First-principles data

compound; symmetry; case; theory; remark; result; experiment
SrGeSi5N8; Cm; -; HSE06 hybrid DFT; -; net spin moment 0.0 μ_B/atom; -
KBa6GdZr2Ti6O24; Cm; -; r2SCAN meta-GGA; the magnetic order is undecided; site magnetic moment (max.) 6.90 μ_B; -
Zr5Tl4C4; P-3m1; -; r2SCAN meta-GGA; -; cell volume per atom 18 Å³/atom; -
W2ReRh3; P2/c; -; r2SCAN meta-GGA; -; net spin moment 0.0 μ_B/atom; -
HfZrO4; P-4m2; -; HSE06 hybrid DFT; -; cell volume per atom 11 Å³/atom; -
ScAl4N5; R3m; -; r2SCAN meta-GGA; -; "D_calc 3.43 g/cm^3; E_hull (compound itself excluded from the hull) 103 meV/atom; E_coh per atom 5.88 eV per atom"; -
Cu2Se(102) surface; P4_32_12; -; r2SCAN meta-GGA; -; ionization energy 4.6 eV; -
Na3LiSn2O6; C2/m; (131) surface; r2SCAN meta-GGA; -; E_surf 0.8 J/m²; -
Ga2S3; P-3m1; no spin; r2SCAN+rVV10; -; cell volume per atom 20 Å³/atom; Ga2S3 (Cc): volume 21.34 Å³/atom (294 K, diffraction)
ferroelectric perovskite CdTiO3; Pna2_1; -; r2SCAN meta-GGA; -; formation energy -2.5 eV per atom; CdTiO3 (phase not stated): formation enthalpy -1231.8 kJ/mol (298 K)
BiMo2O6; C2/c; -; r2SCAN meta-GGA; -; cell volume per atom 13 Å³/atom; -
Li2CuZn; Fm-3m; -; r2SCAN meta-GGA; -; net spin moment 0.0 μ_B/atom; -
Ni6Sn2C; Fm-3m; -; DFT (PBEsol); -; "D_calc 9.41 g/cm^3; E_hull (compound itself excluded from the hull) 24 meV/atom; Fermi-level density of states 0.53 per eV per atom"; -
Mn3Pt; P-4m2; -; r2SCAN meta-GGA; -; K_0 122 GPa; Mn3Pt (Pm-3m): bulk modulus 111 GPa
La6Cu5Sb8; P2221; (101) surface; r2SCAN meta-GGA; -; E_surf 0.9 J/m²; -
B4Se3S3; P-62c; -; optB86b-vdW; -; "interlayer slip barrier per unit area 1.46 meV Å⁻²; sliding energy barrier (higher value if there are two interlayer gaps) 1.46 meV Å⁻²"; -
GdSn2TaV8O28; Pc; -; HSE06 hybrid DFT; -; theoretical electronic band gap 4.1 eV; -
Ti4PdZnGa10; Pmmm; -; r2SCAN meta-GGA; -; "modulus of rigidity (G) 70 GPa; elastic modulus 175 GPa"; -
Y3Cu5; Cmcm; -; r2SCAN meta-GGA; -; cell volume per atom 19 Å³/atom; -
SrCaAgIO6(010) surface; Pc; -; r2SCAN meta-GGA; -; E_surf 0.8 J/m²; -
V4Ir; I4/m; -; r2SCAN meta-GGA; -; "D_calc 9.95 g/cm^3; E_coh per atom 5.59 eV per atom; Fermi-level density of states 0.57 per eV per atom"; -
VSbO3; Pnma; -; r2SCAN+rVV10; -; "D_calc 6.32 g/cm^3; E_hull (compound itself excluded from the hull) 191 meV/atom; E_coh per atom 5.17 eV per atom"; -
SrCoGa6(111) surface; P4/mmm; no spin; r2SCAN meta-GGA; -; E_surf 1.1 J/m²; -
BaLaCuTe3; Pnma; -; HSE06 hybrid DFT; -; theoretical electronic band gap 1.4 eV; -